DFT results

[r2SCAN] monoclinic AlSi [P2₁/m, no. 11], spin-unpolarized: volume = 18.4 Å³/atom
[r2SCAN] monoclinic Li₃Te₂ [C2/m, no. 12]: volume = 25.3 Å³/atom
[r2SCAN] monoclinic AlNO₂Si [Cc, no. 9]: volume = 10.1 Å³/atom
[r2SCAN+rVV10] monoclinic O₂ScSr [P2₁/m, no. 11]: volume = 19.8 Å³/atom
[r2SCAN] triclinic CrO₆SrTi [P1̄, no. 2]: volume = 13.7 Å³/atom
[r2SCAN] Ag2SeO2 [R-3m]: volume = 18.5 Å³/atom
[r2SCAN+rVV10] hexagonal Bi₃Sc₃Si₄ [P6̄2m, no. 189]: volume = 22.6 Å³/atom
[r2SCAN] spinel Co₃S₄: volume = 15.1 Å³/atom; vs experimental value: volume = 14.91 Å³/atom (diffraction)
[r2SCAN] PtAu2ZrO5 [P-1]: volume = 13.2 Å³/atom
[r2SCAN+rVV10] rhombohedral Ge₂SeTe [R3̄m, no. 166]: volume = 24.0 Å³/atom
[r2SCAN] tetragonal HfV₂ [I4₁/amd, no. 141]: volume = 16.8 Å³/atom; vs experimental value: HfV2 (Fd-3m): volume = 16.54 Å³/atom (diffraction)
[r2SCAN+rVV10] orthorhombic Mn₂SiTe₄ [Pnma, no. 62]: volume = 28.3 Å³/atom
[r2SCAN] cubic AlBaNbO₆Sr [F4̄3m, no. 216]: volume = 12.3 Å³/atom
[r2SCAN+rVV10] orthorhombic CsNaPdTe₂ [Cmc2₁, no. 36]: volume = 33.9 Å³/atom
[r2SCAN] orthorhombic CaNi₃P₃S₃Sc₅ [Cmc2₁, no. 36]: volume = 16.6 Å³/atom
[r2SCAN] hexagonal AlN₅Sc₄ [P6₃/mmc, no. 194]: volume = 10.8 Å³/atom